DFT results

At the r²SCAN level, the orthorhombic Fe2GeO5(001) surface (Cmcm, orthorhombic) (thickness t = 14.2 Å) shows a surface energy γ of 1.16 J/m2.

At the r²SCAN level, an isolated sheet of monoclinic MoVPt2Se8 (P2, monoclinic) (2-layer stack) shows a maximum local spin moment of 0.629 μB.

At the GGA-PBEsol level, orthorhombic LaAg (Pnma, orthorhombic) shows a V/N of 27.2 Å3/atom. When LaAg (Pm-3m) is measured, the volume is 26.58 Å³/atom (diffraction).

According to HSE06, the cubic NbSi(001) surface (P213, cubic) (thickness t = 7.5 Å) has a calculated band gap of 0.00 eV.

According to GGA-PBEsol, a neutral missing Ni atom (next to 6 Ir and 6 Ni) in tetragonal Ir4Ni5 (I4/mmm, tetragonal) (27-site supercell) has an average DOS within approximately ±0.4 eV of the Fermi level of 1.431 states/eV per atom.

According to LDA, S-site Ge (site 2 of 3) in monoclinic titanium trisulfide (TiS3) (P21/m, monoclinic) (substitution level 1/24) (remark: doubtful) has a calculated E_gap (HOMO-LUMO) of 0.000 eV.

According to HSE06, monoclinic Mg6STe5 (C2/m, monoclinic) has a bulk modulus B of 54 GPa.

At the r²SCAN level, the tetragonal CsNaPo(100) surface (P4/nmm, tetragonal) (thickness t = 10.7 Å) shows an E_vac − E_CBM of 1.75 eV.

At the r²SCAN level, the MAX-phase Ti2AlN(10-10) surface (thickness t = 12.8 Å) shows a vacuum work function of 3.85 eV.

According to GGA-PBEsol, orthorhombic MgLa3Pt2AuIn2 (Amm2, orthorhombic) has a lowest zone-center optical phonon frequency (negative if imaginary) of 61.44 cm⁻¹.

At the r²SCAN level, the (001) surface of LaYGe3 (Cmcm) (8.0 Å film) shows a vacuum work function of 3.55 eV.

According to HSE06, the tetragonal Mo3Ge2Si4(110) surface (I4/mmm, tetragonal) (thickness t = 9.1 Å) has an average DOS within approximately ±0.2 eV of the Fermi level of 0.311 states/eV per atom.

According to GGA-PBEsol, the (110) surface of BeCdO2 (I-42d) (9.8 Å film) has a VBM depth below vacuum of 6.01 eV.

At the HSE06 level, Nb2Mo2CN3 (P2/m) shows an average DOS within approximately ±0.2 eV of the Fermi level of 0.194 states/eV per atom.

According to HSE06, the (100) surface of CaAl2Te4 (P4/nbm) (4.0 Å film) has a ⟨dNN⟩ of 2.725 Å, an extent of the slab's atomic coordinates along the surface normal of 2.650 Å and a shortest interatomic distance d_min of 2.628 Å.

According to r²SCAN+D3(BJ), an isolated sheet of rhombohedral InBi2Te4 (R-3m, rhombohedral) (thickness 1 layer) has a ⟨dNN⟩ of 3.068 Å, a thickness d from the bottommost to the topmost atom of 11.26 Å and a cell length a of 4.348 Å.

At the HSEsol level, Al-site Ge in tetragonal TiMo5Al2 (P-4m2, tetragonal) (substitution level 1/8) shows an average DOS within approximately ±0.4 eV of the Fermi level of 0.397 states/eV per atom.

According to r²SCAN+SOC, the orthorhombic ZrPtGe(001) surface (Pnma, orthorhombic) (thickness t = 15.3 Å) has a surface energy γ of 2.19 J/m2.

At the r²SCAN level, the (100) surface of LaOsGe3 (I4mm) (17.7 Å film) shows a vacuum work function of 4.16 eV.

At the r²SCAN level, orthorhombic Ti2TaSi6 (C222, orthorhombic) shows an average DOS within approximately ±0.4 eV of the Fermi level of 0.293 states/eV per atom.

At the r²SCAN+D3(BJ)-ATM level, Te-site Bi (next to 2 V and 1 Zr) in a sheet of ZrV2Te6 (substitution level 1/18) (remark: doubtful: it includes the strain energy of another functional's geometry) shows a substitution energy of 1.18 eV.

According to r²SCAN+D3(BJ)-ATM, HfNb4C3 (P63/mmc) has an average DOS within approximately ±0.4 eV of the Fermi level of 0.531 states/eV per atom.

At the GGA-PBEsol level, an isolated sheet of Nb2Se3 shows an average DOS within approximately ±0.4 eV of the Fermi level of 0.386 states/eV per atom.

According to HSE06, orthorhombic Li2AuSn2 (Fddd, orthorhombic) has an average DOS within approximately ±0.4 eV of the Fermi level of 0.217 states/eV per atom.